HSE06 run on L10 PtCo, +2.4% uniaxial deformation along [110], cell otherwise fixed finished: density of states within about 0.2 eV of the Fermi energy = 0.379 states/eV per atom, spin polarization P close to the Fermi level = -42.48 %, maximum local spin moment = 2.392 μ_B [expt.: PtCo (P4/mmm): ordered moment = 1.7 μB (for Co, on a powder)]
SG4 run on cubic Pd7Y (Fm-3m) finished: density of states within about 0.2 eV of the Fermi energy = 1.114 states/eV per atom, VRH shear modulus G = 56.01 GPa, E_VRH = 151.4 GPa, C11 = 210.0 GPa, C12 = 150.8 GPa, C44 = 85.75 GPa
LDA run on orthorhombic W3TaN4 (Amm2) finished: density of states within about 0.2 eV of the Fermi energy = 0.451 states/eV per atom
HSE03 run on cubic Al2NiMo (Fm-3m), under biaxial strain of +1% in the (001) plane finished: density of states within about 0.2 eV of the Fermi energy = 0.710 states/eV per atom, average electron speed at the Fermi level = 4.844 10⁵ m/s, average in-plane normal stress (+ tensile, − compressive) = 2.473 GPa